DFT results

GGA-PBEsol gives Te$_2$P$_2$O$_9$ (space group Cc) (+1% uniaxial strain along [100]) an average volume per atom of 13 Å3/atom. Measurements on unstrained Te2P2O9 (Cc) find a volume of 13.21 Å³/atom (298 K, diffraction). vdW-DF-C09 gives CdHgSTe (space group P3m1) (-0.5% biaxial strain in the (0001) plane) a strain-induced change in total energy of 0.331 meV atom⁻¹ and an average in-plane stress (tensile positive) of -0.340 GPa. rev-vdW-DF2 gives ZnGa2S4 (space group R3m) an enthalpy of formation of -0.7 eV per atom. MACE-MPA-0 (machine-learned potential) predicts that TaMo2 (space group I4/mmm) has an average volume per atom of 16 Å3/atom. GGA-PBEsol predicts that PdCo$_5$ (space group P$\bar{6}$m2) has a N(E) within ~0.2 eV of E$_F$ of 0.942 states/eV per atom, a DOS spin polarization near E$_F$ of -64.24 % and a maximum local spin moment of 1.799 μ_B. CHGNet 0.3.0 (machine-learned potential) gives CdZnNbVO$_7$ (space group P1) (-1% biaxial strain in the (001) plane) a strain-induced change in total energy of 1.011 meV atom⁻¹ and an average in-plane stress (tensile positive) of -1.081 GPa. GGA-PBEsol predicts that SrIn$_2$ (space group P6/mmm) (remark: doubtful: it relaxed to a cell whose proportions differ from the given one's by over 8%) has a N(E) within ~0.2 eV of E$_F$ of 0.516 states/eV per atom and a ⟨v$_F$⟩ of 7.200 10⁵ m/s. PET-OMat-S (machine-learned potential) predicts that CaHfH$_6$ (space group R$\bar{3}$m) (remark: without LO-TO splitting) has a maximum zone-center phonon frequency (no LO-TO splitting) of 1370 cm^-1. PET-OMat-S (machine-learned potential) predicts that Mg$_2$LaNi$_9$ (space group R$\bar{3}$m) (+1% biaxial strain in the (0001) plane) has an average volume per atom of 14 Å3/atom. GGA-PBE gives a 2D slab of VS$_2$ (+1% biaxial strain in its plane) (remark: without LO-TO splitting) a maximum zone-center phonon frequency (no LO-TO splitting) of 418 cm^-1. DFT-LDA gives Al$_2$TeSe (space group P$\bar{6}$m2) an electron band mass of 0.55 mₑ. r2SCAN meta-GGA predicts that ScBi$_2$FeO$_6$ (space group R3) (+2% biaxial strain in the (0001) plane) (remark: not the ground state) has a maximum local spin moment of 3.865 μ_B.